First-principles data

compound, space group, system, functional, remark, result, experiment
tungsten molybdenum oxide (WMoO6), Imma, shear strain of +1.8% between the [010] and [001] directions, PBE0@PBE, -, calculated E_g^dir 2.390 eV, -
monoclinic InGaO3, -, -, SevenNet-0 (machine-learned potential), -, mean atomic volume 12.1 A^3/atom, InGaO3 (P63/mmc): volume = 11.42 Å³/atom (diffraction)
ruthenium cobalt nickel silicide (Ru2Co2NiSi10), R3m, +1.5% uniaxial deformation along [0001], DFT (PBE), -, lattice parameter a 3.790 angstrom; unit-cell edge length c 50.28 angstrom; D_calc 5.254 g/cm³; mean nearest-neighbour (NN) spacing 2.359 angstrom; shortest Ni–X distance (X in the first shell) 2.341 angstrom; longest center-to-vertex distance in the Ni coordination polyhedron 2.394 angstrom, -
lanthanum scandium ruthenium oxide (La2ScRuO6), P4/mmm, -, DFT (PBEsol), -, net spin moment 0.07 μB/atom, -
TaHf2S4Se2, P-3m1, -, PBE+D3(BJ), -, D_calc 7.113 g/cm³; mean nearest-neighbour (NN) spacing 2.545 angstrom; lattice parameter a 3.553 angstrom; average distance from the Hf site to its 6 nearest neighbors 2.584 angstrom, -
WMn3Zn4, P4/mmm, -, DFT (r2SCAN), -, net spin moment 1.31 μB/atom, -
hafnium titanium vanadium nitride (HfTiVN3), P3m1, -, PET-OMat-S (machine-learned potential), -, lowest zone-centre optic mode frequency (negative when imaginary) 121.2 cm^-1, -
molybdenum selenide (MoSe2), -, "ultrathin sheet, +2.25% equibiaxial in-plane strain", DFT (r2SCAN), -, CBM depth below vacuum 4.38 eV, -
niobium vanadium tungsten silicide (NbV2WSi8), Pmmm, at 8 GPa, PET-OMat-S (machine-learned potential), -, mean atomic volume 13.0 A^3/atom, -
magnesium cadmium mercury telluride (MgCd2HgTe4), Cm, -2.4% uniaxial deformation along [001], DFT (PBEsol), -, mean atomic volume 33.6 A^3/atom, -
Ge2Ga2Se5, P-3m1, -, DFT (LDA), -, lowest zone-centre optic mode frequency (negative when imaginary) -57.28 cm^-1, -
Pt2GeSi, Pmn21, -, DFT (r2SCAN), -, "near-Fermi-level density of states (DOS, window half-width ≈ 0.2 eV) 0.216 states/eV per atom", -
tantalum molybdenum sulfide (TaMo3S8), Imm2, (010) plane strained biaxially by +3%, rev-vdW-DF2, -, mean atomic volume 19.0 A^3/atom, -
wurtzite AlAs, P63mc, -1.2% uniaxial strain along [11-20], DFT (PBEsol), -, lattice parameter a 4.009 angstrom; unit-cell edge length c 6.601 angstrom; D_calc 3.715 g/cm³; mean nearest-neighbour (NN) spacing 2.449 angstrom; shortest As–X distance (X in the first shell) 2.449 angstrom; longest center-to-vertex distance in the As coordination polyhedron 2.466 angstrom, unstrained AlAs (F-43m): density = 3.72 g/cm³
YRe2SiC, Cmcm, (001) plane strained biaxially by +2%, DFT (PBE), doubtful, strain energy 10.69 meV atom⁻¹, -
cubic SrTiO3, Pm-3m, -, DFT (PBEsol), doubtful: it includes the strain energy of another functional's geometry, energy relative to the P63/mmc phase -46.63 meV atom⁻¹, -
CuZn3Sn2, Pmm2, -, SevenNet-0 (machine-learned potential), doubtful: it relaxed to a cell whose proportions differ from the given one's by over 8%, mean atomic volume 19.5 A^3/atom, -
Hf2CN, C2/m, -3% uniaxial deformation along [100], DFT (PBEsol), -, mean atomic volume 11.6 A^3/atom, -
magnesium cadmium oxide (Mg2Cd3O5), Imm2, -, optB88-vdW, -, electron effective mass m* 0.17 m0, -
HfSn2Te3S2Se, -, "ultrathin sheet, -0.5% equibiaxial in-plane strain", PET-MAD-S 1.6 (machine-learned potential), -, strain energy 0.463 meV atom⁻¹; mean normal membrane stress (tension positive) -0.339 N/m, -
CSi3, P3m1, +2.4% uniaxial deformation along [0001], DFT (PBEsol), -, mean transverse strain ε_trans -1.145 %, -
tin titanium oxide (SnTiO4), P63, -, PET-OMat-S (machine-learned potential), -, mean atomic volume 25.5 A^3/atom, -
SrBiS2F, -, ultrathin sheet, HSE06@PBE, -, CBM depth below vacuum 4.15 eV, -
hafnium ruthenium iridium oxide (HfRu2IrO8), C2/m, -, PET-OMat-S (machine-learned potential), -, G_VRH 89.60 GPa; Hill-averaged Young's modulus 238.0 GPa, -
Sn3GeO8, R-3, -, DFT (PBEsol), -, lattice parameter a 7.024 angstrom; unit-cell edge length c 8.869 angstrom; D_calc 7.320 g/cm³; mean nearest-neighbour (NN) spacing 1.975 angstrom, -
L10 PtFe, -, -, LDA (VWN), -, "near-Fermi-level density of states (DOS, window half-width ≈ 0.2 eV) 0.679 states/eV per atom; mean magnitude of the group velocity on the Fermi surface 4.903 10⁵ m/s; spin polarization P close to the Fermi level -31.00 %; maximum spin magnetic moment on a single atom 2.788 μB", "ordered moment = 2.8 μB (for Fe, by neutron diffraction, on a bulk sample)"
chalcopyrite CdGeP2, -, -1.5% uniaxial deformation along [100], DFT (PBEsol), -, strain energy 1.108 meV atom⁻¹; uniaxial stress σ (positive in tension) -1.020 GPa, -
sodium niobium sulfide (NaNbS2), P63/mmc, (0001) plane strained biaxially by -2.25%, revPBE, -, strain energy 11.22 meV atom⁻¹; mean in-plane stress σ_∥ (positive = tensile) -4.455 GPa, -
Sb2SeTe2, -, ultrathin sheet, PBE+D3(BJ), doubtful, CBM depth below vacuum 4.58 eV, -
cadmium tin sulfide (CdSnS2), P4mm, -, DFT (LDA), -, mean magnitude of the group velocity on the Fermi surface 3.929 10⁵ m/s, -
Ga2NAs, P3m1, (0001) plane strained biaxially by +1.2%, MACE-MPA-0+D3(BJ) (machine-learned potential), -, strain energy 1.958 meV atom⁻¹; mean in-plane stress σ_∥ (positive = tensile) 1.562 GPa, -
gallium telluride (GaTe), -, ultrathin sheet, PBEsol+D3(BJ), without LO-TO splitting, highest optical phonon frequency at Γ 302 cm^-1, -